{"compound": "C8H18N2O4", "space_group": "C2/m", "method": "r²SCAN+D3(BJ)-ATM", "remark": "doubtful", "directional harmonic mean hole mass ⟨1/mh*⟩⁻¹ [m₀]": 3.848}
{"compound": "FeCo3Si2", "space_group": "C2/m", "system": "pressurized to 10 GPa", "method": "GGA-PBEsol", "a [Å]": 6.608, "lattice parameter b [Å]": 3.819, "lattice parameter c [Å]": 4.813, "mass per unit volume [g/cm^3]": 7.897, "mean nearest-neighbour distance [Å]": 2.292, "shortest Co–X distance (X in the first shell) [Å]": 2.234}
{"compound": "Na3TaF8", "space_group": "C2/c", "system": "biaxial ε∥ = +2%, (100) plane", "method": "r²SCAN", "mean atomic volume [Å3/atom]": 12.4, "lab value": "unstrained Na3TaF8 (C2/c): volume = 12.42 Å³/atom (diffraction)"}
{"compound": "CSe2", "space_group": "P42/mnm", "system": "pressurized to 2 GPa", "method": "SOGGA", "remark": "doubtful", "effective mass of electrons [m₀]": 0.71}
{"compound": "EuPt5", "space_group": "P6/mmm", "method": "PET-OMat-S (machine-learned potential)", "mean atomic volume [Å3/atom]": 18.8}
{"compound": "Hf3NbMn4", "space_group": "Pmmm", "method": "MACE-MPA-0 (machine-learned potential)", "K0 [GPa]": 152}
{"compound": "La3Ga4", "space_group": "Immm", "method": "r²SCAN", "enthalpy of formation [eV per atom]": -0.75}
{"compound": "AgRa2ReO6", "space_group": "Fm-3m", "method": "HSE06", "mean atomic volume [Å3/atom]": 15.7}
{"compound": "HfSiO4", "space_group": "I41/amd", "system": "ε_[110] = +1.5%, uniaxial", "method": "PET-OMAD-S (machine-learned potential)", "strain-induced change in total energy [meV atom⁻¹]": 1.238, "longitudinal stress in uniaxial tension (+) or compression (−) [GPa]": 2.466}
{"compound": "Cu2SnBi", "space_group": "P3m1", "method": "PET-OMat-S (machine-learned potential)", "mean atomic volume [Å3/atom]": 20.6}
{"compound": "Pu", "space_group": "Fddd", "method": "r²SCAN", "near-Fermi-level density of states (DOS, window half-width ≈ 0.2 eV) [states/eV per atom]": 1.971, "Fermi velocity averaged over the Fermi surface [10⁵ m/s]": 2.576}
{"compound": "InAlPAs", "space_group": "P3m1", "method": "r²SCAN", "ΘD (elastic) [K]": 342.1}
{"compound": "KV2S2O", "space_group": "P4/mmm", "system": "+0.8% biaxial strain in the (001) plane", "method": "HSE06", "mean atomic volume [Å3/atom]": 18.6}
{"compound": "IrCo3Ag", "space_group": "R3m", "method": "BEEF-vdW", "total magnetic moment per atom [μB per atom]": 1.16}
{"compound": "TiVHf2S8", "space_group": "P-3m1", "method": "r²SCAN", "highest spin moment of any atom [Bohr magnetons]": 1.263}
{"compound": "MgCdZn4Se6", "space_group": "P3m1", "method": "SevenNet-l3i5 (machine-learned potential)", "lowest optical-branch frequency at the BZ center (negative for an imaginary mode) [1/cm]": 23.93}
{"compound": "Sc3Ga2Al3As8", "space_group": "Cmm2", "method": "r²SCAN", "mean atomic volume [Å3/atom]": 24.9}
{"compound": "Au2CdSnS4", "space_group": "Pmn21", "method": "GGA-PBEsol", "enthalpy of formation [eV per atom]": -0.23}
{"compound": "CoPt3Ni2Si3", "space_group": "Imm2", "method": "PET-OMat-S (machine-learned potential)", "mean atomic volume [Å3/atom]": 13.6}
{"compound": "Co2Ni2GeSi", "space_group": "P4mm", "method": "HSE06", "remark": "doubtful", "enthalpy of formation [eV per atom]": -0.22}
{"compound": "Sc3S4", "space_group": "I-43d", "method": "GGA-PBEsol", "calculated bandgap [eV]": 0.00}
{"compound": "Pb7S3Se3Te", "space_group": "R3m", "system": "biaxial ε∥ = -1%, (0001) plane", "method": "r²SCAN", "out-of-plane strain ε⊥ for the (0001) orientation [%]": 1.056}
{"compound": "In3B2As4Sb", "space_group": "Cm", "method": "PET-MAD-S 1.6 (machine-learned potential)", "mean atomic volume [Å3/atom]": 22.6}
{"compound": "Ti6O", "space_group": "P-31c", "system": "biaxial ε∥ = +1.2%, (10-10) plane", "method": "SevenNet-0 (machine-learned potential)", "strain-induced change in total energy [meV atom⁻¹]": 2.019, "⟨σ∥⟩ (tension positive) [GPa]": 1.791}
{"compound": "BaZrO3", "space_group": "R-3", "method": "HSE06", "calculated lowest direct bandgap [eV]": 6.083, "GH [GPa]": 43.05, "isotropic Young's modulus in the Voigt–Reuss–Hill (VRH) scheme [GPa]": 113.9, "single-crystal elastic constant C11 [GPa]": 210.3, "single-crystal elastic constant C12 [GPa]": 109.0, "single-crystal elastic constant C13 [GPa]": 60.17, "lab value": "BaZrO3 (Pm-3m): shear modulus = 103 GPa, Young's modulus = 240.5 GPa (polycrystal, 96% dense, 298 K); BaZrO3 (cubic perovskite, Pm-3m): smallest direct gap = 4.86 eV (UV-visible transmittance)"}
{"compound": "Ni3AgIn2Bi", "space_group": "Cm", "method": "MACE-MPA-0 (machine-learned potential)", "lowest optical-branch frequency at the BZ center (negative for an imaginary mode) [1/cm]": 58.93}
{"compound": "Cs2UO4", "space_group": "Cmmm", "system": "+2% uniaxial strain along [100]", "method": "GGA-PBEsol", "mean atomic volume [Å3/atom]": 26.4}
{"compound": "BaCaGeS4", "space_group": "P21/m", "method": "HSE06", "strong-absorption onset (α = 10 μm⁻¹) [eV]": 4.576, "power reflection coefficient at 589 nm [%]": 14.95, "RI at 589 nm": 2.261, "absorption index k at 589 nm": 0.000, "RI at 193 nm": 2.800, "absorption index k at 193 nm": 1.319}
{"compound": "FeNi2Au", "space_group": "R-3m", "system": "+1.5% biaxial strain in the (0001) plane", "method": "GGA-PBEsol", "calculated bandgap [eV]": 0.00}
{"compound": "TiAu2In", "space_group": "P4/mmm", "method": "SevenNet-l3i5 (machine-learned potential)", "remark": "doubtful: it relaxed to a cell whose proportions differ from the given one's by over 8%", "K0 [GPa]": 113}
{"compound": "C2H6Hg2O6S2", "space_group": "C2/c", "system": "at 1.5 GPa", "method": "MS0", "remark": "doubtful", "directional harmonic mean hole mass ⟨1/mh*⟩⁻¹ [m₀]": 1.812}
{"compound": "Fr2AgBr6", "space_group": "Fm-3m", "method": "HSE06", "near-Fermi-level density of states (DOS, window half-width ≈ 0.2 eV) [states/eV per atom]": 0.347}